[r2SCAN] Sn4As3 in R-3m: ρ (I ∥ a) at room temperature = 19 μΩ cm, ρ_c(300 K) = 41 μΩ cm [measured: resistivity = 34 μΩ cm (single crystal, in the basal plane, 300 K, four-probe)]
[r2SCAN] Zr5SiSb3 in P6_3/mcm: ρ (I ∥ a) at room temperature = 73 μΩ cm, ρ_c(300 K) = 39 μΩ cm
[r2SCAN] Ba4CaMg3 in Pmmm: ρ (I ∥ a) at room temperature = 64 μΩ cm, ρ_b(300 K) = 83 μΩ cm, ρ_c(300 K) = 100 μΩ cm
[PBEsol] Ni8Ge2B3 in Pmmn: ρ (I ∥ a) at room temperature = 20 μΩ cm, ρ_b(300 K) = 24 μΩ cm, ρ_c(300 K) = 22 μΩ cm
[r2SCAN] Y2Sn5 in Pmmn: ρ (I ∥ a) at room temperature = 17 μΩ cm, ρ_b(300 K) = 22 μΩ cm, ρ_c(300 K) = 82 μΩ cm
[r2SCAN] Ti3TaAl2C2 in P3m1: ρ (I ∥ a) at room temperature = 16 μΩ cm, ρ_c(300 K) = 46 μΩ cm
[r2SCAN] SrPd2Si2 in I4/mmm: ρ (I ∥ a) at room temperature = 26 μΩ cm, ρ_c(300 K) = 19 μΩ cm
[r2SCAN] La2Ni2In in P4/mbm: ρ (I ∥ a) at room temperature = 76 μΩ cm, ρ_c(300 K) = 53 μΩ cm [measured: resistivity = 63 μΩ cm (tetragonal Mo2FeB2 type, single crystal, along c, 300 K, electrical transport)]
[r2SCAN] Hf4Al3 in P6/mmm: ρ (I ∥ a) at room temperature = 31 μΩ cm, ρ_c(300 K) = 13 μΩ cm
[PBEsol + spin-orbit coupling] La3Mg3Pt2Cu in P-62m: ρ (I ∥ a) at room temperature = 86 μΩ cm, ρ_c(300 K) = 36 μΩ cm
[r2SCAN] Ni2AuSn4 in R-3m: ρ (I ∥ a) at room temperature = 8.0 μΩ cm, ρ_c(300 K) = 19 μΩ cm
[PBEsol + spin-orbit coupling] ThAu2Al2 in P4/nmm: ρ (I ∥ a) at room temperature = 22 μΩ cm, ρ_c(300 K) = 56 μΩ cm
[r2SCAN] SrPdIn4 in Cmcm: ρ (I ∥ a) at room temperature = 14 μΩ cm, ρ_b(300 K) = 28 μΩ cm, ρ_c(300 K) = 23 μΩ cm
[PBEsol] MnPdAs in P-62m: ρ (I ∥ a) at room temperature = 71 μΩ cm, ρ_c(300 K) = 50 μΩ cm
[r2SCAN] MnP-type PdGe in Pnma: ρ (I ∥ a) at room temperature = 14 μΩ cm, ρ_b(300 K) = 15 μΩ cm, ρ_c(300 K) = 18 μΩ cm [measured: PdGe (Pnma): resistivity = 13 μΩ cm (grown by annealing Pd film on undoped Ge(001))]
[r2SCAN] TmNiGa in Pnma: ρ (I ∥ a) at room temperature = 38 μΩ cm, ρ_b(300 K) = 32 μΩ cm, ρ_c(300 K) = 66 μΩ cm
[r2SCAN] NbPd6Zn in P4/mmm: ρ (I ∥ a) at room temperature = 14 μΩ cm, ρ_c(300 K) = 35 μΩ cm
[PBEsol + spin-orbit coupling] SrAu2Ga2 in P4/nmm: ρ (I ∥ a) at room temperature = 27 μΩ cm, ρ_c(300 K) = 84 μΩ cm
[r2SCAN] YSc4O in Cmcm: ρ (I ∥ a) at room temperature = 150 μΩ cm, ρ_b(300 K) = 150 μΩ cm, ρ_c(300 K) = 75 μΩ cm
[PBEsol] CrCoPt2 in P4/mmm: ρ (I ∥ a) at room temperature = 6.1 μΩ cm, ρ_c(300 K) = 8.6 μΩ cm
[r2SCAN] Pr4C2Cl5 in Immm: ρ (I ∥ a) at room temperature = 57 μΩ cm, ρ_b(300 K) = 600 μΩ cm, ρ_c(300 K) = 2200 μΩ cm
[PBEsol + spin-orbit coupling] D019 MoIr3: ρ (I ∥ a) at room temperature = 16 μΩ cm, ρ_c(300 K) = 16 μΩ cm
[PBEsol + spin-orbit coupling] Pt2Te in P6_3/mmc: ρ (I ∥ a) at room temperature = 19 μΩ cm, ρ_c(300 K) = 17 μΩ cm
[r2SCAN] AlTiN2 in P4/mmm: ρ (I ∥ a) at room temperature = 15 μΩ cm, ρ_c(300 K) = 11 μΩ cm
[r2SCAN] HoRhGe2 in Immm: ρ (I ∥ a) at room temperature = 17 μΩ cm, ρ_b(300 K) = 100 μΩ cm, ρ_c(300 K) = 75 μΩ cm